We ran vdW-DF-cx on tetragonal C₂HfSn (P-4m2, tetragonal) and found that its lowest optical phonon at the zone centre (negative if imaginary) is 116.8 cm⁻¹.

When hexagonal SrZn₅ (P6/mmm, hexagonal) is calculated with GGA-PBEsol, the volume is 17.7 Å³ per atom. When SrZn5 (Pnma) is measured, the volume is 19.59 Å³/atom (diffraction).

When tetragonal C₂HfTa (P4/mmm, tetragonal) is calculated with MACE-MPA-0 (machine-learned potential) (remark: without LO-TO splitting), the highest zone-center phonon frequency is 638 cm⁻¹.

When gamma-AlTi is calculated with r²SCAN (remark: without LO-TO splitting), the highest zone-center phonon frequency is 310 cm⁻¹.